Computed values

Sn2NiPd (P4mm); PET-OMat-S (machine-learned potential); average volume per atom: 18.3 Å^3/atom
Mo4S6TeSe (Pm); r2SCAN+D3(BJ); average volume per atom: 19.0 Å^3/atom
BiIn4As2Sb (C222), C222 ordering; PBEsol; average volume per atom: 32.1 Å^3/atom
PtCoFe (P6_3/mmc), P = 3 GPa; MACE-MPA-0 (machine-learned potential); average volume per atom: 12.9 Å^3/atom
5H-VBaO3; PBEsol; average volume per atom: 12.3 Å^3/atom
PtLa4O8 (Cmmm), P = 3 GPa; r2SCAN+D3(BJ)-ATM; average volume per atom: 14.1 Å^3/atom
L10 PtCo, ↑↑ spin arrangement; PBEsol; average volume per atom: 12.9 Å^3/atom; vs lab value: PtCo (P4/mmm): volume 13.34 Å³/atom (diffraction)
Al4Ni2NbTi (Pmm2); HSE06; average volume per atom: 14.3 Å^3/atom
caesium diuranate (C2/m), (001) plane strained biaxially by +0.75%; PBEsol; average volume per atom: 19.7 Å^3/atom
In2SnGeGa2Te6 (Amm2); PET-OMat-S (machine-learned potential); average volume per atom: 29.4 Å^3/atom
Th3P4-type La3Te4, -2% uniaxial strain parallel to [110]; MACE-MPA-0 (machine-learned potential); average volume per atom: 32.4 Å^3/atom; vs lab value: unstrained La3Te4 (I-43d): volume 31.88 Å³/atom (diffraction)
Pb2Zr3HfAs2 (P3m1); r2SCAN; average volume per atom: 22.8 Å^3/atom